Computed values

Formula; Space group; System; Functional; Computed smallest direct gap [eV]; lab value
Al2SrBa2AsP3; Cm; -; hybrid DFT (HSE06); 0.960; -
ordered AlP0.2Sb0.8; I-4; +2.4% biaxial strain parallel to (001); hybrid DFT (HSE06); 2.109; -
Sn2HfS5Se; Cm; under uniaxial strain of -3% in the [001] direction; HSE06+D3(BJ); 1.695; -
GaIn6YN8; P3m1; -; HISS; 1.737; -
AlInSTe; Pm; under biaxial strain of +1% in the (001) plane, other dimensions fixed; WC; 1.314; -
SiSe2; I-42d; +1.2% biaxial strain parallel to (001); WC; 2.372; -
Al2GaN3; Immm; -; evGW0@r2SCAN; 4.685; Al2GaN3 (alloy, P63mc): band gap 4.87 eV (film, optical transmittance and reflectance)
VCu2AgSe4; P-42m; -; r2SCAN+SOC; 1.226; -
BaZrF6; Cmme; +3% biaxial strain in the (001) plane; DD-r2SCANH; 11.76; -
GaBr2I; C2/m; at 4 GPa; DFT (LDA); 2.353; -
PbLaSbO6; P312; under biaxial strain of +2% in the (11-20) plane, other dimensions fixed; DFT-PBEsol; 2.123; -
Ag2O3; Fdd2; -3% biaxial strain parallel to (100); r2SCAN+rVV10; 1.052; -
ordered Ba0.25Sr0.75O; Pm-3m; +2% biaxial strain parallel to (001); DFT-PBEsol; 2.168; -
CsHI2; C2/c; -; hybrid DFT (HSE06); 5.100; -
Li2Sr2PBi; P-6m2; -; rSCAN; 1.305; -
Sr2ZrSnO6; C2/m; -; hybrid DFT (HSE06); 5.785; -